First-principles data

1. TiVC in Cmmm: r²SCAN cell length a 6.662 Å, lattice parameter b 7.132 Å, cell length c 3.032 Å, mass per unit volume 5.109 g cm⁻³, mean distance to the closest neighbouring atom 2.036 Å
2. Ni2CuAl in I4/mmm, -0.5% biaxial strain in the (001) plane: r²SCAN cell length a 3.715 Å, cell length c 6.504 Å, mass per unit volume 7.693 g cm⁻³, mean distance to the closest neighbouring atom 2.469 Å, shortest Al–neighbor distance in the first coordination shell 2.469 Å, longest center-to-vertex distance in the Al coordination polyhedron 2.627 Å
3. Nb2S in P4/nmm: r2SCAN+D3(BJ) cell length a 3.331 Å, cell length c 9.140 Å, mass per unit volume 7.133 g cm⁻³, mean distance to the closest neighbouring atom 2.565 Å
4. P in R-3m: HSE06+D3 cell length a 8.424 Å, cell length c 11.18 Å, mass per unit volume 1.796 g cm⁻³, mean distance to the closest neighbouring atom 2.177 Å, shortest P–neighbor distance in the first coordination shell 2.177 Å, longest center-to-vertex distance in the P coordination polyhedron 2.178 Å [experiment: P (white, I-43m): density 1.825 g/cm³ (293 K)]
5. Ti5Sn in Cmmm: r²SCAN cell length a 4.056 Å, lattice parameter b 13.17 Å, cell length c 3.997 Å, mass per unit volume 5.569 g cm⁻³, mean distance to the closest neighbouring atom 2.848 Å
6. NbVB8 in C2/m, under an applied pressure of 3 GPa: r²SCAN cell length a 5.790 Å, lattice parameter b 5.721 Å, cell length c 5.785 Å, mass per unit volume 4.551 g cm⁻³, mean distance to the closest neighbouring atom 1.876 Å, shortest V–neighbor distance in the first coordination shell 2.157 Å
7. ScZn3InO6 in R3m: r²SCAN cell length a 3.357 Å, cell length c 41.91 Å, mass per unit volume 5.505 g cm⁻³, mean distance to the closest neighbouring atom 1.989 Å
8. GeSi2 in Imma, -2% biaxial strain in the (001) plane: PBEsol cell length a 3.818 Å, lattice parameter b 11.44 Å, cell length c 5.584 Å, mass per unit volume 3.507 g cm⁻³, mean distance to the closest neighbouring atom 2.348 Å, shortest Si–neighbor distance in the first coordination shell 2.332 Å
9. K2TlVSe4 in I-42m, +2% uniaxial strain along [001]: HSE06 cell length a 7.992 Å, cell length c 7.953 Å, mass per unit volume 4.246 g cm⁻³, mean distance to the closest neighbouring atom 2.644 Å, shortest K–neighbor distance in the first coordination shell 3.303 Å, longest center-to-vertex distance in the K coordination polyhedron 3.303 Å
10. CdZn2TeSe2 in Cm: PBEsol cell length a 13.90 Å, lattice parameter b 4.183 Å, cell length c 5.945 Å, mass per unit volume 5.638 g cm⁻³, mean distance to the closest neighbouring atom 2.501 Å, average distance between Te and its 4 nearest neighbours 2.656 Å
11. As4Se3 in R-3m, +1.5% uniaxial strain along [1-100]: r2SCAN+D3(BJ) cell length a 3.788 Å, cell length c 38.90 Å, mass per unit volume 5.580 g cm⁻³, mean distance to the closest neighbouring atom 2.611 Å, shortest As–neighbor distance in the first coordination shell 2.530 Å, longest center-to-vertex distance in the As coordination polyhedron 2.785 Å
12. eta-AuSn4 in Ccce: PBEsol cell length a 6.490 Å, lattice parameter b 11.76 Å, cell length c 6.523 Å, mass per unit volume 8.959 g cm⁻³, mean distance to the closest neighbouring atom 2.861 Å [experiment: a = 6.547, b = 11.757, c = 6.496 Å (X-ray diffraction, on the paper's own axes); AuSn4 (η, PtSn4 type, Aea2): density 9.2 g/cm³]